Simulation summary

Formula & Symmetry & Case & observed & Theory & Remark & Result \\
\hline
SnGeTe₂ & No. 123 & - & - & DFT (PBEsol) & - & a-axis length 4.309 Å; lattice parameter c 6.098 Å \\
WMoN₂ & No. 156 & substitutional chlorine on the nitrogen site (Cl_{N}) (site 3 of 4), 1 of 16 replaced & - & r2SCAN meta-GGA & - & ΔE_sub 4.58 eV \\
W4S7Te & P3m1 & Br substituting for S (site 2 of 7), 1 in 21 & - & SevenNet-l3i5 (machine-learned potential) & doubtful: it includes the strain energy of another functional's geometry & ΔE_sub 0.87 eV \\
NbSiAs & No. 129 & substitutional aluminum on the arsenic site (Al_{As}), 1 of 8 replaced & - & r2SCAN meta-GGA & - & ΔE_sub 0.89 eV \\
Ta₂VC₃ & No. 139 & substitutional niobium on the tantalum site (Nb_{Ta}), with 25% niobium & - & DFT (PBE) & doubtful: the k-mesh, or the interpolation on it, may be too coarse & density of states within about 0.4 eV of the Fermi energy 0.455 states/eV per atom \\
zinc-blende InAs & - & - & volume = 27.79 Å³/atom (diffraction) & PBE+D3(BJ) & - & V/N 28.8 Å³/atom \\
Fe & Fm-3m & (111) surface, 3.9 Å film & - & DFT-LDA & doubtful & density of states within about 0.2 eV of the Fermi energy 1.863 states/eV per atom \\
SnGe₂Si₅ & No. 8 & - & - & DFT-LDA & doubtful: it includes the strain energy of another functional's geometry & formation energy 0.07 eV/atom \\
Ge₄Bi₃SbTe₁₀ & No. 6 & - & - & r2SCAN meta-GGA & doubtful: the k-mesh, or the interpolation on it, may be too coarse & V/N 33.3 Å³/atom \\
HfCo₂ & No. 227 & - & - & DFT (PBEsol) & doubtful & spin polarisation near the Fermi level -4.72 %; maximum spin magnetic moment on a single atom 0.104 μB \\
Sr₄Sb₄BiP₃ & No. 107 & - & - & DFT (PBEsol) & - & formation energy -0.59 eV/atom \\
RuSbS & P21/c & - & - & RPBE & - & calculated smallest valence-to-conduction band gap at the same k-point 1.117 eV \\
1T-HfS2 & P-3m1 & sheet, 3 layers & - & HSE06@PBE & - & electron affinity (EA) 4.85 eV \\
Mg2CdZnO4 & P3m1 & - & - & MACE-MPA-0+D3(BJ) (machine-learned potential) & without LO-TO splitting & top zone-centre optical mode 592 cm-1 \\
Ta₂O₅ & No. 65 & (010) face, 13.0 Å thick layer & - & DFT (PBEsol) & - & mean NN distance 1.930 Å; slab thickness d between the centres of the outermost atoms 11.01 Å; shortest interatomic contact 1.880 Å \\
Zn₂SSe & No. 186 & (101̄0) face, 10.3 Å thick layer & - & HSE06@PBE & - & IP 6.28 eV \\